* TlCo2Se2 [No. 139]: PBEsol volume 18.9 Å³/atom [measured: volume = 19.73 Å³/atom (diffraction)]
* Mn3Cu3SiAs2 [No. 189]: r2SCAN density 6.82 g/cm³, energy above competing phases 57 meV/atom, cohesive energy 3.76 eV/atom, states at Fermi level 0.25 per eV per atom
* RaCdSnTe4 [No. 82]: r2SCAN formation energy -0.82 eV/atom
* CaMn(CO3)2 [No. 148]: r2SCAN shear modulus 39 GPa, Young's modulus 102 GPa
* full-Heusler Fe2NbGa [Fm-3m]: r2SCAN formation energy -0.14 eV/atom
* Tl2Sn(BO3)2 [No. 166]: HSE06 volume 15.6 Å³/atom
* Tl2CrTiCl6 [C2]: r2SCAN density 4.63 g/cm³, energy above competing phases 3 meV/atom, cohesive energy 3.47 eV/atom
* βII-Li3VO4: r2SCAN Bader charge of O -1.24 e
* NaBa3Rh [No. 194]: r2SCAN+rVV10 magnetic moment 0.00 μB/atom
* BaAg2GeS4 [No. 121]: r2SCAN magnetic moment 0.00 μB/atom
* RbKMnAl4O9 [Cmcm]: r2SCAN+U volume 11.8 Å³/atom
* BeWO4 [No. 216]: HSE06 calculated band gap 6.40 eV